- orthorhombic Ba₄BiI₅ (space group Immm): PBEsol atomic volume 47.1 Å^3/atom
- orthorhombic Hf₄GaAlN₂ (space group Amm2): PBEsol atomic volume 15.2 Å^3/atom
- tetragonal Hg₅SeTe₄ (space group I4̄): PBEsol atomic volume 33.4 Å^3/atom
- Ta4Nb2C5 (space group C2/m): PBEsol atomic volume 11.8 Å^3/atom
- monoclinic Co₂Pt₂Ni₇ (space group C2/m): r2SCAN atomic volume 11.5 Å^3/atom
- MgCdHgTe3 (space group Cm): r2SCAN atomic volume 34.8 Å^3/atom
- tetragonal CdZnSi₂As₄ (space group I4̄): LDA atomic volume 22.0 Å^3/atom
- MgScPtAu (space group F-43m): MACE-MPA-0 (machine-learned potential) atomic volume 17.9 Å^3/atom
- rhombohedral La₂CoSi (space group R3m): SevenNet-l3i5 (machine-learned potential) (remark: doubtful: it relaxed to a cell whose proportions differ from the given one's by over 8%) atomic volume 26.0 Å^3/atom
- orthorhombic Pd₅Au (space group Cmmm): PBEsol atomic volume 14.9 Å^3/atom
- rhombohedral Ir₃Cu₂ (space group R3̄m): PBEsol atomic volume 13.2 Å^3/atom
- trigonal Ta₄W₅ (space group P3̄m1): r2SCAN atomic volume 16.7 Å^3/atom
- monoclinic Al₂InGaTe₂Se₂ (space group Pm): rev-vdW-DF2 atomic volume 29.0 Å^3/atom
- K2CuNbSe4 (space group Fddd): PBEsol atomic volume 28.1 Å^3/atom
- tetragonal Pd₆AlCd (space group P4/mmm): r2SCAN atomic volume 15.3 Å^3/atom
- monoclinic AlGaS₃ (space group Cc): vdW-DF2 atomic volume 26.0 Å^3/atom
- tetragonal Pb₅Se₂Te₃ (space group I4/mmm): PET-OMat-S (machine-learned potential) atomic volume 33.3 Å^3/atom
- tetragonal NaCuZnSnS₄ (space group I4̄): r2SCAN atomic volume 22.1 Å^3/atom
- FePt4Ni7 (space group P-1): r2SCAN atomic volume 12.4 Å^3/atom
- rhombohedral AgAlS₂ (space group R3̄m): r2SCAN atomic volume 19.7 Å^3/atom [measured: AgAlS2 (P3m1): volume = 18.14 Å³/atom (diffraction)]
- tetragonal CdHgTe₂ (space group I4̄2d): PBEsol atomic volume 34.3 Å^3/atom
- trigonal InGaTe₂ (space group P3m1): HSE06+D3 atomic volume 33.7 Å^3/atom
- anatase TiO₂ (space group I4₁/amd): SevenNet-l3i5+D3(BJ) (machine-learned potential) atomic volume 11.5 Å^3/atom [measured: volume = 11.36 Å³/atom (diffraction)]
- tetragonal V₂CuPtPd₁₂ (space group I4/mmm): PBEsol atomic volume 14.1 Å^3/atom
- CdHgMg4S4Se2 (space group Pm): PBEsol atomic volume 24.5 Å^3/atom
- cubic Mn₂CoSb (space group F4̄3m): PET-OMat-S (machine-learned potential) atomic volume 13.3 Å^3/atom
- rhombohedral Li₂PbMnCl₆ (space group R3̄): HISS atomic volume 24.2 Å^3/atom
- orthorhombic Al₂BAs₃ (space group Imm2): HSE06 atomic volume 19.5 Å^3/atom
- orthorhombic Zn₃SSeTe (space group Imm2): r²SCAN+D3(BJ) atomic volume 23.1 Å^3/atom
- trigonal CuGaTe₂ (space group P3m1): PBEsol+D3(BJ) atomic volume 26.0 Å^3/atom
- rhombohedral ScInSe₂ (space group R3m): PBEsol atomic volume 24.3 Å^3/atom
- orthorhombic NaAgN₂O₄ (space group Fdd2): PET-OMAD-S+D3(BJ) (machine-learned potential) (remark: doubtful: it relaxed to a cell whose proportions differ from the given one's by over 8%) atomic volume 13.0 Å^3/atom [measured: volume = 14.39 Å³/atom (diffraction)]